Calculated properties

[HSE06] Y₂PdGe [Amm2], (010) facet, slab thickness = 3.9 Å (remark: doubtful: it includes the strain energy of another functional's geometry): surface energy per unit area = 1.29 J/m2
[HSE06+D3] AsSBr [P2₁/m], sheet, 1 ML: valence band maximum below the vacuum level = 6.74 eV
[HSE06] Nb₂RhAu₂ [Immm], (010) facet, slab thickness = 8.0 Å: workfunction = 4.51 eV
[r2SCAN+D3(BJ)-ATM] RuPSe [P2₁/c]: cell volume per atom = 16.3 Å³ per atom
[LDA] Zn3Al [P4/mmm], (110) surface, 9.8 Å film (remark: doubtful: it includes the strain energy of another functional's geometry): surface energy per unit area = 1.21 J/m2
[r2SCAN] FrLiWO4 [I-4]: lattice constant a = 5.979 Å, c = 8.371 Å
[MEAM (force field)] Ti₃Ni₅ [Amm2]: isotropic shear modulus μ (Hill approximation) = 58.63 GPa, isotropic Young's modulus in the Voigt–Reuss–Hill (VRH) scheme = 154.2 GPa, maximum phonon frequency at Γ (simulation cell) = 335.2 cm⁻¹, ΔH_mix from the P63/mmc end members Ti and Ni = -347.1 meV atom⁻¹, VRH Poisson's ratio = 0.315, longitudinal wave speed cL in a polycrystal = 5.543 km s⁻¹
[r2SCAN+SOC] Ba₃CaMg [Cmcm], (001) facet, slab thickness = 9.3 Å: calculated band gap = 0.00 eV
[rMS-RPBEl] Mg3Hf2 [R-3m]: average DOS within approximately ±0.4 eV of the Fermi level = 0.635 states/eV per atom
[HSE06] Ga₆PAs₅ [Pm], silicon on the gallium site (site 3 of 6), 1/12 substitution (remark: doubtful: it includes the strain energy of another functional's geometry): substitutional energy = 1.85 eV
[r2SCAN+D3(BJ)] ordered ZrSe₁.₅Te₀.₅ [Cc]: calculated minimum direct energy gap = 0.249 eV
[HSE06] wolframite-type MgMoO₄, silver on the molybdenum site, 1/4 substitution (remark: doubtful: it includes the strain energy of another functional's geometry): substitutional energy = 13.24 eV
[HSE06] TaMoB [Cmcm], (001) facet, slab thickness = 6.3 Å (remark: doubtful: it includes the strain energy of another functional's geometry): surface energy per unit area = 3.74 J/m2
[PBEsol] ordered Cd₀.₈₇₅Zn₀.₁₂₅Se₀.₆₂₅Te₀.₃₇₅ [Pm]: calculated largest energy gap near the Fermi level = 0.383 eV, calculated HOMO-LUMO gap = 0.383 eV
[PBEsol+D3(BJ)] Sr₂ZnPAs [P2₁/m], (100) facet, slab thickness = 21.1 Å: valence band maximum below the vacuum level = 2.53 eV
[HSE06] Sn₂TeSeO₁₀ [C2]: formation energy from the elements = -1.00 eV/atom
[PBEsol] ZrHgS₂ [C2/c]: lattice constant a = 6.217 Å, lattice parameter b = 3.588 Å, c = 17.71 Å, density = 5.984 g cm⁻³, mean nearest-neighbor separation = 2.797 Å, lattice parameter β (conventional cell) = 91.01 degrees
[PBEsol] Mo5Ru8Co [Cm], W substituting for Mo (next to 8 Mo and 4 Ru), 1 in 15: average DOS within approximately ±0.4 eV of the Fermi level = 0.993 states/eV per atom
[PBEsol] AcBr₂I [Cmcm], (100) facet, slab thickness = 9.6 Å: conduction band minimum below the vacuum level = 2.93 eV
[PBEsol+DMFT] ScZr3Rh12 [P4/mmm]: largest lasting magnetic moment of any d shell in the paramagnetic regime = 0.099 μ_B, maximum instantaneous local moment of a d shell = 1.253 μ_B
[r2SCAN] Pt₅LiAg₂ [Fmmm]: cell volume per atom = 15.2 Å³ per atom
[r2SCAN] Hf₃Pd₁₂Ag [P4/mmm], neutral vacant palladium site (site 2 of 5), pure-element reservoirs, 32-atom supercell: defect formation enthalpy ΔHf = 1.43 eV
[M06-SX] tetradymite-type Sb₂SeTe₂, manganese on the antimony site, 1/14 substitution (remark: doubtful: the moment doesn't fit the electron count, so bands are partly filled on this k-mesh): calculated largest energy gap near the Fermi level = 0.496 eV, calculated HOMO-LUMO gap = 0.000 eV, total spin magnetic moment of the cell = 4.25 μ_B, largest local spin magnetic moment μ_spin = 4.452 μ_B [lab value: undoped Sb2SeTe2 (R-3m): band gap = 0.34 eV (296 K, optical transmission)]
[r2SCAN] AgZn2GaSe4 [Pm], In substituting for Ga, 1 in 4: substitutional energy = -0.09 eV